Computed values

With SevenNet-0+D3(BJ) (machine-learned potential), we obtain for 1T-SnSe2 (No. 164) (+3% uniaxial deformation along [1-100]) a volume of 25.1 Å3/atom. Measurements on unstrained SnSe2 (P-3m1) find a volume of 25.73 Å³/atom (diffraction). With PBEsol, we obtain for RhPtCd4 (I4/mmm) a volume of 20.6 Å3/atom. Calculations on As1 Ga1 In4 Sb4 (No. 166) (pressurized to 2 GPa) with AM05 (remark: doubtful) yield a DOS near EF (about ±0.2 eV) of 0.580 states/eV per atom. With PBE, we obtain for hcp Tm (P63/mmc) (-2% uniaxial strain along [11-20]) a magnetic moment of 1.14 μB per atom. Experimentally, unstrained Tm (P63/mmc) has a saturation moment per atom of 7 μB (extrapolated to 0 K). Calculations on scandium gallium boride (ScGa3B3) (No. 160) (cell parameters taken from GdGa3B3) with PBEsol yield a calculated Eg of 0.00 eV. With PBEsol, we obtain for SiSn (P-3m1) a formation energy of 0.22 eV/atom. With r2SCAN, we obtain for Ta7NbC2N2 (Pm) (-1.2% biaxial strain in the (010) plane) a cell parameter a of 4.841 Å, a b lattice parameter of 3.129 Å, a c lattice constant of 10.63 Å, a crystallographic density Dx of 14.56 g/cc, an average distance from each atom to its closest neighbor of 2.154 Å and a smallest first-neighbour distance of carbon of 2.159 Å. With PBE, we obtain for scandium gallium aluminum nitride (ScGaAl2N4) (No. 111) ((001) plane strained biaxially by -1.6%) a volume of 11.8 Å3/atom.